Computed values

Within r2SCAN, CsCoHfF₇ in No. 63 is found to have a net spin moment of 0.3 μ_B/atom.

Within HSE06, Cu₂Sc₃GaO₈ in No. 166 (+1.5% (112̄0) biaxial strain) is found to have a net spin moment of 0.1 μ_B/atom.

Nd₂NiO₄ in No. 139 was studied in PBE, where its net spin moment equals 0.8 μ_B/atom.

Within PBE, MnFe₂Co in No. 12 (-3.6% axial strain in the [100] direction) is found to have a net spin moment of 2.0 μ_B/atom.

chromium nitride in No. 139 was studied in r2SCAN, where its net spin moment equals 0.0 μ_B/atom.

When unstrained CrO2 (P42/mnm) is measured, the saturation moment per atom is 0.677 μB (extrapolated to 0 K). rutile CrO2 in P42/mnm (-2.4% biaxial strain in the (110) plane) was studied in PBEsol, where its net spin moment equals 0.7 μ_B/atom.

Within PBE, L12 TiCo3 in Pm-3m is found to have a net spin moment of 0.7 μ_B/atom.

Within r2SCAN, Rb₄Fe₂O₅ in No. 15 is found to have a net spin moment of 0.0 μ_B/atom.

RuNbO₄ in No. 65 (fixed VNbO₄ cell) was studied in r2SCAN, where its net spin moment equals 0.2 μ_B/atom.

Within r²SCAN+rVV10, CoF2 in P42/mnm (+1.6% biaxial strain in the (001) plane) is found to have a net spin moment of 1.0 μ_B/atom.

Within PBEsol, Fe3Al3Te4O4 in R3m is found to have a net spin moment of 0.7 μ_B/atom.

CdFe2O4 in I41/amd (+1.5% shear strain between [110] and [001]) was studied in PBEsol, where its net spin moment equals 0.0 μ_B/atom.

YMoSe3 in P3m1 was studied in LDA, where its net spin moment equals 0.0 μ_B/atom.

CrSbO₃ in No. 161 was studied in PBE+U, where its net spin moment equals 0.6 μ_B/atom.

In the lab, Co0.75Mn0.25 (alloy, Fm-3m) shows a saturation moment per atom of 0.5 μB (magnetisation). Within PBEsol, MnCo₃ in No. 10 is found to have a net spin moment of 2.1 μ_B/atom.

Within r²SCAN+rVV10, VSnS2Se2 in P3m1 (+0.8% biaxial strain in the (0001) plane) is found to have a net spin moment of 0.2 μ_B/atom.